- FeGe2 (I4/mcm): r2SCAN average DOS within approximately ±0.2 eV of the Fermi level 0.392 states/eV per atom, spin polarization near the Fermi level -9.73 %, largest local spin magnetic moment μ$_{spin}$ 2.009 Bohr magnetons; vs observed: ordered moment = 1.2 μB (tetragonal Al2Cu type, for Fe)
- tetragonal YMn2B2 (yttrium manganese boride) (I4/mmm), (100) facet, 6.9 Å thin film: LDA average DOS within approximately ±0.2 eV of the Fermi level 1.024 states/eV per atom, spin polarization near the Fermi level -10.54 %, largest local spin magnetic moment μ$_{spin}$ 2.852 Bohr magnetons
- Ti$_{4}$WRu$_{3}$ (P4/mmm): TASK average DOS within approximately ±0.2 eV of the Fermi level 0.463 states/eV per atom
- BaPt2As2 (I4/mmm), (100) surface, 8.9 Å film: HSE06 (remark: doubtful) average DOS within approximately ±0.2 eV of the Fermi level 0.208 states/eV per atom
- Sc5GeS4 (I4/m), (001) surface, 10.4 Å film: r²SCAN+D3(BJ)-ATM average DOS within approximately ±0.2 eV of the Fermi level 0.379 states/eV per atom
- Co$_{2}$ZnSn$_{4}$ (R-3m): optPBE-vdW average DOS within approximately ±0.2 eV of the Fermi level 0.509 states/eV per atom
- Hf$_{4}$Pd(110) (I4/mmm), 6.8 Å film: PBEsol average DOS within approximately ±0.2 eV of the Fermi level 1.216 states/eV per atom
- SnSi$_{3}$C(11-20) (R3m), 7.4 Å film: optPBE-vdW average DOS within approximately ±0.2 eV of the Fermi level 0.231 states/eV per atom
- TiCoNiZn(110) (F-43m), 6.1 Å film: HSE06 average DOS within approximately ±0.2 eV of the Fermi level 0.548 states/eV per atom
- Ti$_{2}$MoCu(110) (P4/mmm), 8.9 Å film: vdW-DF2 average DOS within approximately ±0.2 eV of the Fermi level 1.042 states/eV per atom
- HfTa2Te6 (C2/m), sheet, 2 layers: r2SCAN average DOS within approximately ±0.2 eV of the Fermi level 0.568 states/eV per atom
- Mo2PtC (P-3m1), (10-10) surface, 5.0 Å film: LDA (remark: doubtful) average DOS within approximately ±0.2 eV of the Fermi level 0.809 states/eV per atom
- FeGeOS(010) (P2$_{1}$2$_{1}$2$_{1}$), 7.2 Å film: r2SCAN average DOS within approximately ±0.2 eV of the Fermi level 0.383 states/eV per atom, spin polarization near the Fermi level -3.47 %, largest local spin magnetic moment μ$_{spin}$ 3.032 Bohr magnetons
- Na$_{2}$Fe$_{2}$OSe$_{2}$ (I4/mmm): PBEsol average DOS within approximately ±0.2 eV of the Fermi level 0.642 states/eV per atom, spin polarization near the Fermi level -39.48 %, Hill shear modulus 27.44 GPa, Hill-averaged Young's modulus 69.02 GPa, elastic stiffness coefficient c$_{11}$ 99.69 GPa, elastic stiffness coefficient c$_{12}$ 39.41 GPa
- Pd3In (Pm-3m): r2SCAN average DOS within approximately ±0.2 eV of the Fermi level 0.738 states/eV per atom, average band velocity magnitude at E$_{F}$ 3.740 10⁵ m/s
- Ti$_{4}$CrN$_{5}$(001) (I4/mmm), 10.4 Å film: HSE06 (remark: not the ground state) average DOS within approximately ±0.2 eV of the Fermi level 0.362 states/eV per atom, spin polarization near the Fermi level 6.15 %, largest local spin magnetic moment μ$_{spin}$ 2.565 Bohr magnetons
- NbSiSb(100) (P4/nmm), 5.4 Å film: r2SCAN average DOS within approximately ±0.2 eV of the Fermi level 0.708 states/eV per atom
- Y$_{5}$RuCu$_{4}$ (P4/mmm): HSE06 average DOS within approximately ±0.2 eV of the Fermi level 0.510 states/eV per atom
- Th$_{2}$Ge, film with its surfaces parallel to the (101) planes, about 12 Å thick, with Ga for the outermost Ge: r2SCAN average DOS within approximately ±0.2 eV of the Fermi level 0.974 states/eV per atom
- MoRu2Ni2 (I4mm), (110) surface, 5.5 Å film: HSE06 average DOS within approximately ±0.2 eV of the Fermi level 0.764 states/eV per atom
- TiZnBi, (001) film, about 14 Å thick ({001} on the underlying tetragonal axes): SOGGA average DOS within approximately ±0.2 eV of the Fermi level 0.641 states/eV per atom
- γ′-TiCo$_{3}$(311), 6.4 Å film: EV93 (remark: doubtful) average DOS within approximately ±0.2 eV of the Fermi level 1.077 states/eV per atom, spin polarization near the Fermi level -60.90 %, largest local spin magnetic moment μ$_{spin}$ 1.699 Bohr magnetons
- Ni$_{3}$AgSn$_{2}$Bi(010) (Cm), 4.2 Å film: r²SCAN+rVV10 average DOS within approximately ±0.2 eV of the Fermi level 0.807 states/eV per atom
- LaCu$_{2}$P$_{2}$ (I4/mmm): PBEsol average DOS within approximately ±0.2 eV of the Fermi level 0.328 states/eV per atom
- Mn$_{2}$Al$_{3}$Si$_{2}$(010) (Cm), 7.5 Å film: vdW-DF-cx average DOS within approximately ±0.2 eV of the Fermi level 0.413 states/eV per atom, spin polarization near the Fermi level -44.73 %, largest local spin magnetic moment μ$_{spin}$ 2.320 Bohr magnetons
- Pt$_{8}$In(001) (I4/mmm), 5.9 Å film: mBEEF average DOS within approximately ±0.2 eV of the Fermi level 1.114 states/eV per atom
- V$_{4}$W$_{5}$ (C2/m): HSE03 average DOS within approximately ±0.2 eV of the Fermi level 0.623 states/eV per atom
- MgYbGa$_{4}$(11-20) (P-6m2), 8.7 Å film: HSE06 average DOS within approximately ±0.2 eV of the Fermi level 0.344 states/eV per atom
- MgZrSb, film with its surfaces parallel to the (100) planes, about 11 Å thick (on the ordered crystal's own axes), with In for the outermost Mg: PBEsol average DOS within approximately ±0.2 eV of the Fermi level 0.577 states/eV per atom
- YbCuAs$_{2}$(100) (P4/nmm), 3.9 Å film: BLYP average DOS within approximately ±0.2 eV of the Fermi level 0.675 states/eV per atom
- In2BSb3 (I-4m2): r²SCAN+SOC average DOS within approximately ±0.2 eV of the Fermi level 0.091 states/eV per atom
- CuAl8 (I4/mmm): HSE06 average DOS within approximately ±0.2 eV of the Fermi level 0.278 states/eV per atom